Calculated properties

## L11 CoPt, FM ordering
r2SCAN+rVV10 results
average volume per atom: 13.2 Å³ per atom
lab value: CoPt (P4/mmm): volume 13.34 Å³/atom (diffraction)

## Ta2B in P-3m1, #164
GGA-PBE results
average volume per atom: 14.6 Å³ per atom
lab value: Ta2B (I4/mcm): volume 13.56 Å³/atom (diffraction)

## Ni2CuIn3 in Cmmm, #65
LDA results
average volume per atom: 16.6 Å³ per atom

## Ge2SSe in P21/m, #11, uniaxial [010] strain of -1.5%
rev-vdW-DF2 results
average volume per atom: 22.2 Å³ per atom

## PbSi5C2Ge4 in Cm
GGA-PBE results
average volume per atom: 19.2 Å³ per atom

## GaAl2Sb3 in P3m1, #156, at p = 2 GPa
GGA-PBEsol results
average volume per atom: 28.1 Å³ per atom

## Lu2GaAlO6 in Cm, #8
MACE-MPA-0 (machine-learned potential) results
average volume per atom: 11.9 Å³ per atom

## Ga3As2Sb in Imm2
GGA-PBE results
average volume per atom: 25.8 Å³ per atom